Calculated properties

Within DFT (r2SCAN), chlorargyrite (AgCl) (uniaxially strained by +1.6% along [111]) is found to have a lattice constant a of 5.549 Å, a ρ of 5.575 g/cc, a mean nearest-neighbour (NN) spacing of 2.774 Å, a d_min(Cl–first shell) of 2.774 Å, a longest Cl bond length in the first coordination shell of 2.774 Å and an average strain perpendicular to the loading direction of -0.715 %. Experimentally, unstrained AgCl (cerargyrite, Fm-3m) has a density of 5.556 g/cm³. Experimentally, unstrained AgCl (chlorargyrite, rock salt, Fm-3m) has a = 5.549 Å (299 K, X-ray diffraction). Within DFT (LDA), hexagonal Se1 Ti2 [P6_3/mmc] is found to have a mean atomic volume of 16 Å^3/atom. As measured, Se1 Ti2 (Pnnm) has a volume of 16.46 Å³/atom (diffraction). trigonal S1 Zn1 [P3m1] was studied in HISS, where its computed band gap Eg equals 4.0 eV. When S1 Zn1 (phase not stated) is measured, the band gap is 3.6 eV (bulk). Pt8Cu2ZnHg [I4/mmm] was studied in DFT (LDA), where its average DOS within approximately ±0.4 eV of the Fermi level equals 0.951 states/eV per atom.